Simulation summary

HSE06+D3 gives C2H5O3Re [#14] (at 6 GPa) a volume per atom of 9 Å3/atom. Experiment gives C2H5O3Re (P21/c) at ambient pressure a volume of 11.16 Å³/atom (150 K, diffraction).
WC predicts that Ag2CuIn2 [C2/m] (+3% biaxial strain in the (010) plane, other dimensions held) has a N(E) within ~0.2 eV of EF of 0.326 states/eV per atom.
r²SCAN predicts that Sn3Cd3Se4Te2 [#12] has a volume per atom of 27 Å3/atom.
HSE06 predicts that PtRh5 [#65] has a volume per atom of 14 Å3/atom.
rVV10 gives Xe [#225] (started as R-3m) an energy relative to fcc of 0.00 meV/atom.
GW (G0W0 from PBEsol) gives GeS2-II a calculated energy gap of 3.8 eV. When GeS2 (amorphous, glass) is measured, the optical gap is 3.2 eV (approximate).
MACE-MPA-0 (machine-learned potential) predicts that MgSn2Pb2S5 [#160] has a shear modulus (VRH average) of 22.84 GPa, a Young's modulus (Voigt–Reuss–Hill average) of 60.12 GPa, a stiffness matrix element C11 of 77.21 GPa, a stiffness matrix element C12 of 37.11 GPa, a stiffness matrix element C13 of 44.92 GPa and a stiffness matrix element C33 of 85.13 GPa.
GW (G0W0 from HSE06) gives Kr [#225] (at 4 GPa) a calculated direct gap Eg,dir of 11.47 eV. As measured, Kr (solid, Fm-3m) at ambient pressure has a band gap of 11.7 eV (from Wannier series limit, n=2 and 3 lines, optical exciton series).
LDA gives GaInB2N4 [#121] a hole effective mass (harmonic mean over directions) of 0.485 mₑ.
SevenNet-l3i5 (machine-learned potential) predicts that GaIr3Mg2 [#166] (on the lattice of Mg2Co3Ga) has a bulk modulus B of 298 GPa.
SOGGA predicts that Ni2Nb [#71] has a calculated energy gap of 0.0 eV.
rev-vdW-DF2 gives PbSbF5 [#9] an average of the 3 shortest interatomic distances from the Pb site of 2.516 Å.
PBEsol+DMFT predicts that Co5PdNi2 [R3m] has a highest long-lived on-site d-electron moment in the paramagnetic (PM) phase of 1.142 μB, a maximum instantaneous local moment of a d shell of 1.736 μB and a mass enhancement factor of 2.571.
PET-OMat-S (machine-learned potential) predicts that PbAuPdZr [#216] (remark: doubtful: the cell is unstable against strain in DFT) has a stiffness matrix element C11 of 90.07 GPa, a stiffness matrix element C12 of 105.4 GPa and a stiffness matrix element C44 of 31.91 GPa.
r2SCAN+D3(BJ) predicts that SeO2 [#26] (+2% biaxial strain in the (010) plane) has an E_onset (α = 10 μm⁻¹) of 4.376 eV, an optical reflectance for 589 nm light of 13.44 %, a refractive index at 589 nm of 2.158, an optical extinction coefficient at a wavelength of 589 nm of 0.000, a refractive index at 193 nm of 2.038 and an optical extinction coefficient at a wavelength of 193 nm of 1.462. Experiment gives unstrained SeO2 (P42/mbc) a refractive index of 1.76 (at 589 nm).
r2SCAN+D3(BJ) predicts that AgCuN2C2O2 [#2] (P-1 order with 100% unlike pairs) has a volume per atom of 14 Å3/atom.